DFT results

We ran HSE06 on Na₁₇Li₃H₂(CH₃)₂(CN₂)₈ (space group No. 1) and found that its theoretical least direct gap is 5.02 eV.
We ran HSE06 on Cs₃Li₂CuSeS₂ (space group No. 59) and found that its theoretical least direct gap is 2.56 eV and its theoretical band gap with spin-orbit coupling is 2.52 eV.
We ran HSE06 on BiIn₂O₂F₅ (space group No. 62) and found that its theoretical least direct gap is 3.51 eV and its theoretical band gap with spin-orbit coupling is 3.31 eV.
We ran HSE06 on In₄ZrSe₂S₆ (space group No. 160) and found that its theoretical least direct gap is 1.78 eV.
When RbCu₂I₃ (space group No. 62) is calculated with HSE06, the theoretical least direct gap is 3.61 eV.
When DyHoErYO₆ (space group No. 73) is calculated with HSE06 (remark: 4f levels left out), the theoretical least direct gap is 5.53 eV and the theoretical band gap with spin-orbit coupling is 5.49 eV.
We ran HSE06 on Ga₃AsTe₃ (space group No. 160) and found that its theoretical least direct gap is 1.47 eV and its theoretical band gap with spin-orbit coupling is 1.23 eV.
We ran r2SCAN on half-Heusler TiRhSb (space group No. 216) and found that its theoretical least direct gap is 1.84 eV.
When Ge₂SeS (space group No. 11) is calculated with HSE06, the theoretical least direct gap is 1.57 eV and the theoretical band gap with spin-orbit coupling is 1.53 eV. Experiment gives Ge2SeS (alloy, Pnma) a smallest direct gap of 1.38 eV (polarised absorption and photoreflectance) and a band gap of 1.38 eV (polarised absorption and photoreflectance).
When KAc₂O₂N (space group No. 164) is calculated with PBE0, the theoretical least direct gap is 3.51 eV, the density is 7.31 g/cm³ and the energy above competing phases is 38 meV/atom.
We ran HSEsol on K₃La(O₂)₃ (space group No. 198) and found that its theoretical least direct gap is 5.27 eV and its density is 3.80 g/cm³.
When Ba₂HfGeO₆ (space group No. 225) is calculated with HSE06, the theoretical least direct gap is 5.97 eV, the theoretical band gap with spin-orbit coupling is 5.91 eV, the density is 7.93 g/cm³ and the energy above competing phases is 72 meV/atom.
When Cs₂Cd₂O₃ (space group No. 12) is calculated with r²SCANh, the theoretical least direct gap is 2.14 eV, the density is 5.81 g/cm³ and the energy above competing phases is 2 meV/atom.
We ran r2SCAN on CsKCa6Si2As2 (space group P2/m) and found that its theoretical least direct gap is 1.04 eV.
When RbTeOF5 (space group P1) is calculated with HSE06, the theoretical least direct gap is 4.93 eV and the theoretical band gap with spin-orbit coupling is 4.91 eV.
We ran HSE06 on orthorhombic BaGeO₃ and found that its theoretical least direct gap is 5.55 eV and its theoretical band gap with spin-orbit coupling is 5.48 eV.